Calculated properties

cassiterite (stannic oxide), +1.5% biaxial strain in the (001) plane by PBE => strain normal to the (001) plane -0.945 %
Li-Ir-Cd compound Li₂IrCd [F4̄3m], on the lattice of Li2IrGa by PBEsol => density of states within about 0.2 eV of the Fermi level 0.284 states/eV per atom, mean Fermi velocity 6.317 10⁵ m/s
Er-Cu-Sn compound ErCuSn [F4̄3m], on the lattice of ErAuSn by PBEsol => net magnetic moment 0.89 μB per atom
Sr₂H₂ClBr [P4mm] by PBEsol => hole mass (harmonic mean over directions) 0.789 m_e, shear modulus (Hill average) 22.81 GPa, Young's modulus (Hill average) 57.41 GPa, elastic constant C11 78.07 GPa, elastic constant C12 22.71 GPa
Hf3Ru3As2P [P-6], -1.5% biaxial strain in the (11-20) plane by PET-MAD-S 1.6 (machine-learned potential) => energy relative to the unstrained cell 7.419 meV/atom, mean in-plane stress, positive in tension -5.190 GPa
WMo2ReS8 [Pmm2], +1.5% uniaxial strain along [001], other dimensions held by GFN1-xTB (tight binding) (remark: doubtful: the average over energy may be far from the value at the Fermi level itself, and can even change the other way) => density of states within about 0.4 eV of the Fermi level 0.228 states/eV per atom
Fe-Pt-Ni compound Fe₂PtNi₂ [Cm] by MACE-MPA-0 (machine-learned potential) => volume 12.5 Å³ per atom
strontium lead ruthenium oxide (SrPbRu₂O₆) [Amm2], +2.4% biaxial strain in the (001) plane, other dimensions held by PBE => density of states within about 0.2 eV of the Fermi level 0.576 states/eV per atom
ordered PtS₁.₂₅Se₀.₇₅ [Cm] by MACE-MPA-0 (machine-learned potential) => shear modulus (Hill average) 22.68 GPa, Young's modulus (Hill average) 59.92 GPa, Poisson's ratio (Hill average) 0.321, longitudinal speed of sound in a polycrystal 3.409 km/s, transverse speed of sound in a polycrystal 1.750 km/s, elastic Debye temperature 208.2 K
Fe-Pt-Ni compound FePtNi₂ [Pmmm] by PBEsol => volume 11.9 Å³ per atom
K3SbTe4 [R3c] by PET-OMAD-S+D3(BJ) (machine-learned potential) (remark: doubtful) => formation energy -0.63 eV per atom
bismuth ruthenium iron oxide (Bi₂RuFeO₆) [R3], +1.2% uniaxial strain along [0001] by r²SCAN => density of states within about 0.2 eV of the Fermi level 0.596 states/eV per atom, spin polarisation near the Fermi level 2.13 %, largest spin moment on one atom 3.924 μB
ordered Sn₁.₅Ge₀.₅C [P6₃mc], -1.5% biaxial strain in the (0001) plane by r²SCAN => lattice constant a 3.727 Å, lattice constant c 19.32 Å, density 6.469 g/cm³, mean distance to the nearest neighbour 2.263 Å, shortest distance from Sn to its first shell of neighbours 2.198 Å, longest distance from Sn to its first shell of neighbours 2.255 Å
CdZn2 [P6/mmm] by PBEsol => lowest optical phonon at the zone centre (negative if imaginary) 42.13 cm⁻¹
BaTiO3 [Amm2], +1% uniaxial strain along [010] by PBE => longest distance from Ba to its first shell of neighbours 3.093 Å, mean transverse strain -0.072 %
Pt-Au-Ag compound Pt₂AuAg [P2/m], -0.75% biaxial strain in the (001) plane by PBEsol => volume 15.6 Å³ per atom
Cd2AsCl [P3m1], at 1.5 GPa by PET-OMat-S (machine-learned potential) (remark: without LO-TO splitting) => highest zone-center phonon frequency 213 cm⁻¹
platinum ditelluride, isolated sheet, +2.25% uniaxial strain along a shortest lattice vector, other dimensions held by PBE => calculated smallest direct gap 0.877 eV
Sn3Si5 [P-43m] by GFN1-xTB (tight binding) => lowest optical phonon at the zone centre (negative if imaginary) 29.82 cm⁻¹
B4N3P [Imm2] by PBE+D3(BJ) => volume 10.5 Å³ per atom
silicon dioxide [P6₂22], +1.5% biaxial strain in the (0001) plane by PET-OMat-S (machine-learned potential) => volume 14.2 Å³ per atom [experiment: unstrained SiO2 (P6222): volume = 13.23 Å³/atom (diffraction)]
lithium iron cobalt selenide (Li₄Fe₃CoSe₈) [R3̄m] by PBEsol (remark: doubtful) => density of states within about 0.4 eV of the Fermi level 0.661 states/eV per atom
Gd-Ni-Al compound GdNi₃Al₉ [R32] by PBE+U => net magnetic moment 0.00 μB per atom
Ge4S7Se [R3m] by PBEsol => formation energy -0.24 eV per atom